First-principles data

- Cu4NiPt3 in No. 38, neutral Pt on the Cu site (next to 7 Cu and 5 Pt), 32-atom cell, from the pure elements: DFT-r2SCAN formation energy 0.23 eV
- Na2RbCs3As2(11-20) in No. 156, 8.1 Å film: MS-B86bl (remark: doubtful: it includes the strain energy of another functional's geometry) surface energy 0.18 J m⁻²
- InAg8Au2(001) in No. 12, 6.2 Å film: DFT-r2SCAN mean nearest-neighbour distance 2.809 Å, slab thickness between the outermost nuclei 5.499 Å, minimum interatomic distance 2.775 Å
- HgCu2SiSe2Te2(110) in No. 42, 11.8 Å film: DFT (LDA) (remark: doubtful: it includes the strain energy of another functional's geometry) surface energy 0.75 J m⁻²
- monoclinic germanium dioxide in No. 14: DFT-PBEsol calculated band gap 1.94 eV; vs experiment: GeO2 (rutile, P42/mnm): band gap 4.68 eV (10 K, optical absorption)
- Sn3Al2Zn3N8 in No. 6, neutral Zn self-interstitial, 32-atom cell: DFT-PBEsol electronic density of states near the Fermi level (within about 0.4 eV) 0.060 states/eV per atom
- Ag5Pt7 in No. 8, Fe on the Pt site (site 5 of 7), 1 in 21: DFT-r2SCAN electronic density of states near the Fermi level (within about 0.4 eV) 0.730 states/eV per atom, degree of spin polarisation around EF -6.33 %, largest single-site spin moment (m_max) 3.551 Bohr magnetons
- Cu3TiO4 in No. 8, Ni on the Cu site (3-fold site), 1 in 9: r²SCAN+rVV10 total spin magnetic moment of the cell 1.995 Bohr magnetons, largest single-site spin moment (m_max) 1.722 Bohr magnetons
- AgHS in No. 12, F on the S site, 1 in 16: SevenNet-l3i5 (machine-learned potential) substitution energy -1.74 eV
- Ti2NbC3 in No. 164: DFT-r2SCAN electronic density of states near the Fermi level (within about 0.2 eV) 0.261 states/eV per atom
- CoTaGe in No. 62: OFR2 (remark: doubtful: it includes the strain energy of another functional's geometry) ΔHf -0.42 eV atom⁻¹
- Ti6O7 in No. 12, Se on the O site (site 3 of 4), 1 in 14: r²SCAN+D3(BJ)-ATM electronic density of states near the Fermi level (within about 0.4 eV) 0.409 states/eV per atom
- GeSi3C3Sn in No. 5, N on the C site (site 4 of 4), 1 in 12: DFT-HSE06 calculated largest gap near EF 0.578 eV, calculated ε(lowest unoccupied) − ε(highest occupied) 0.000 eV
- TaYN2O(010) in No. 26, 18.4 Å film: DFT-r2SCAN ionization potential (IP) 5.26 eV
- PdBaSeS in No. 11: WC ΔHf -1.30 eV atom⁻¹
- low cristobalite (silica), (001) slab, 7.0 Å film: DFT-r2SCAN surface energy 2.21 J m⁻²; vs experiment: SiO2 (amorphous): mean surface energy 0.26 J/m² (siloxane (Si-O-Si) surface)
- BiSO in No. 139: MACE-MPA-0 (machine-learned potential) (remark: without LO-TO splitting) highest Γ-point phonon frequency 539 1/cm
- Ru3TbB2 in No. 191, O on the B site, 8.33% O: DFT-r2SCAN electronic density of states near the Fermi level (within about 0.4 eV) 0.729 states/eV per atom, degree of spin polarisation around EF -10.83 %, total spin magnetic moment of the cell 34.37 Bohr magnetons, largest single-site spin moment (m_max) 5.905 Bohr magnetons
- Sn3Au3Sr in No. 59, neutral Au vacancy (7-fold site), 28-atom cell: DFT-HSE06 electronic density of states near the Fermi level (within about 0.4 eV) 0.295 states/eV per atom
- Co3Al2B2 in Cmmm, (100) surface, 5.8 Å film: PBEsol+DMFT max. long-lived d moment (PM state) 1.147 Bohr magnetons, largest instantaneous d-electron local moment 1.644 Bohr magnetons, mass enhancement factor 2.216
- ScYN2 in No. 25, Si on the N site (site 6 of 8), 1 in 16: DFT-HSE06 substitution energy 7.27 eV
- ZnKP(11-20) in No. 194, 10.1 Å film: rVV10 surface energy 0.65 J m⁻²
- CrWN2 in R3m, (11-20) surface, 7.1 Å film: DFT-PBEsol (remark: not the ground state; doubtful) total magnetic moment per atom 0.08 μB per atom
- GaSc5N6 in No. 47, O on the N site (site 2 of 4), 1 in 24: DFT-r2SCAN substitution energy -3.02 eV
- K2CN2 in C2/m, (100) surface, 10.9 Å film: r²SCAN+D3(BJ) electron affinity χ 0.82 eV
- TaIrGe in Pnma: PET-OMat-S (machine-learned potential) atomic volume 15.8 Å3/atom
- La8Ge5Sn in No. 82, As on the Ge site (site 1 of 2), 1 in 10: r²SCAN+SOC substitution energy -1.38 eV
- Al4CN2O in No. 121, neutral N vacancy, 40-atom cell: DFT-PBEsol calculated largest gap near EF 1.602 eV, calculated ε(lowest unoccupied) − ε(highest occupied) 0.000 eV
- Al5Ru6Ti in No. 139, neutral Ru vacancy (next to 6 Al and 2 Ti), 24-atom cell: DFT-r2SCAN (remark: doubtful) electronic density of states near the Fermi level (within about 0.4 eV) 0.611 states/eV per atom
- Al11Re4 in No. 2, neutral C interstitial defect, 30-atom cell: DFT-r2SCAN electronic density of states near the Fermi level (within about 0.4 eV) 0.263 states/eV per atom
- AgAu(11-20) in No. 187, 4.3 Å film: r²SCAN+rVV10 (remark: doubtful) work function Φ 4.95 eV
- Ru2Rh2NiAl5 in P4mm, (110) surface, 6.3 Å film: GAM electronic density of states near the Fermi level (within about 0.2 eV) 0.555 states/eV per atom